Rb2ZnO2 (P21/c): calculated and measured properties

Volume: calculated: r2SCAN 21.01 Å³/atom | measured: 21.15 Å³/atom (diffraction)